formula, space group, case, functional, remark, result, experiment
A-type yttrium oxide, P-3m1, "+3% (11-20) biaxial strain, out-of-plane dimension fixed", GW (G0W0 from PBEsol), -, calculated bandgap 5.68 eV, unstrained Y2O3 (Ia-3): band gap = 5.6 eV (approximate value)
TiS2, P42/nmc, at 8 GPa, PET-MAD-S 1.6 (machine-learned potential), -, cell volume per atom 17.2 Å3/atom, TiS2 (C2/m) at ambient pressure: volume = 39.12 Å³/atom (diffraction)
rhombohedral Sb2V3, R-3m, (0001) plane strained biaxially by -1%, r²SCAN, -, D(E) averaged from about 0.2 eV below to about 0.2 eV above E_F 0.758 states/eV per atom; elastic strain energy 3.442 meV per atom; mean in-plane stress (negative in compression) -3.154 GPa, -
WMoN2, C2/m, -, MACE-MPA-0 (machine-learned potential), -, cell volume per atom 9.9 Å3/atom, -
L12 GaNi3, -, same cell size and shape as Ni3Si, CHGNet 0.3.0 (machine-learned potential), -, bulk modulus K 257 GPa, -
hexagonal ordered Ta0.5Nb0.5C, P-6, (0001) plane strained biaxially by +1.2%, vdW-DF-cx, -, D(E) averaged from about 0.4 eV below to about 0.4 eV above E_F 0.546 states/eV per atom, -
ordered Bi2S0.5Se2.5, -, isolated sheet, GGA-PBE, -, calculated bandgap 0.90 eV, -
orthorhombic CrGe2Zn2, Imm2, -, GGA-PBEsol, -, formation energy from the elements 0.23 eV atom⁻¹, -
monoclinic AlGa2InO6, Cm, "uniaxial strain ∥ [010]: +3%, transverse dimensions constant", GGA-PBEsol, doubtful, orientationally averaged effective hole mass (harmonic average) 0.856 m₀, -
monoclinic As12Co2Mo, C2/c, -, GGA-PBE, -, cell volume per atom 18.3 Å3/atom, -
monoclinic BInN4Sc2, P2/m, -, GGA-PBEsol, doubtful: the gap is so narrow that the bands may be inverted, orientationally averaged effective hole mass (harmonic average) 0.633 m₀, -
B1 aluminum nitride, -, uniaxially strained by -1% along [111], MEAM (force field), -, "elastic strain energy 1.658 meV per atom; uniaxial stress (+ tensile, − compressive) -6.230 GPa", -
KLiNb2Se4, P-3m1, -, GGA-PBEsol, -, a 3.522 Å; lattice parameter c 14.81 Å; ρ_calc 5.715 g cm⁻³; mean nearest-neighbor separation 2.684 Å; minimum first-shell coordination distance d_min of K 3.174 Å; maximum distance from K to its first-shell neighbors 3.522 Å, -
Cd2Zn3SeTe4, R3m, -1.6% uniaxial strain along [1-100], MACE-MPA-0 (machine-learned potential), -, cell volume per atom 31.0 Å3/atom, -
HfWN2, P-6m2, "+2.4% biaxial strain in the (0001) plane, other dimensions held", r²SCAN, -, calculated bandgap 0.00 eV, -
SiGe, Pm, +0.8% uniaxial strain along [010], GFN1-xTB (tight binding), -, cell volume per atom 23.2 Å3/atom, -
PbO, -, sheet, DFT-LDA, -, CBM depth below vacuum 2.35 eV, -
MgSnS2, -, "sheet, +1% uniaxial strain along a shortest lattice vector", r²SCAN, doubtful, m_e* 0.29 m₀, -
CdZnGa4O8, F-43m, -, GGA-PBEsol, -, static ε_r 11.6, -
IrPdSi2, Pmn21, +3% biaxial strain in the (001) plane, GGA-PBE, -, D(E) averaged from about 0.2 eV below to about 0.2 eV above E_F 0.195 states/eV per atom; elastic strain energy 23.85 meV per atom; mean in-plane stress (negative in compression) 8.286 GPa, -
rhombohedral HfN8Si5, R-3m, -, PET-OMat-S (machine-learned potential), -, isotropic shear modulus μ (Hill approximation) 192.9 GPa; isotropic Young's modulus in the Voigt–Reuss–Hill (VRH) scheme 459.5 GPa; stiffness matrix element C11 555.8 GPa; stiffness matrix element C12 114.5 GPa; stiffness matrix element C13 105.3 GPa; stiffness matrix element C33 477.0 GPa, -
AgAu2, I4/mmm, -, PET-MAD-S 1.6 (machine-learned potential), -, cell volume per atom 17.7 Å3/atom, -
SbNbC2, P63mc, -, r²SCAN, -, ρ_calc 5.076 g cm⁻³; mean nearest-neighbor separation 2.103 Å; a 3.394 Å; lattice parameter c 15.65 Å; mean bond length between the Nb site and its 4 nearest neighbours 2.052 Å, -
trigonal ordered In0.5Al0.5N, P3m1, -, optB88-vdW, -, formation energy from the elements -0.88 eV atom⁻¹, -